First-principles data

| compound | space group | system | theory | remark | result | experiment |
|---|---|---|---|---|---|---|
| 2H-tungsten disulfide | - | 2D form, 3-layer | HSE06@PBE | - | CBM depth below vacuum 3.67 eV | WS2 (R3m): electron affinity 3.62 eV (film, 1 layer, inverse photoemission with UPS) |
| barium strontium scandium sulfide (Ba2SrSc2S6) | I4mm | - | DFT-PBEsol | doubtful: the cell and its end members may not have kept one structure | formation energy referenced to the Fmmm phases of Ba3Sc2S6 and Sr3Sc2S6 12.89 meV per atom | - |
| Ta2SiC | P4/mmm | - | DFT-r2SCAN | - | density of states within about 0.4 eV of the Fermi energy 0.428 states/eV per atom; Hill shear modulus 126.5 GPa; Young's modulus (Voigt–Reuss–Hill average) 319.1 GPa; formation energy referenced to the Fm-3m phases of TaC and TaSi 449.6 meV per atom; ν_VRH 0.261; polycrystalline longitudinal sound velocity 5.726 km s⁻¹ | - |
| titanium tantalum silicide (TiTaSi2) | P-6m2 | neutral Va_Ti, supercell of 36 atoms | DFT-PBEsol | - | density of states within about 0.4 eV of the Fermi energy 0.584 states/eV per atom | - |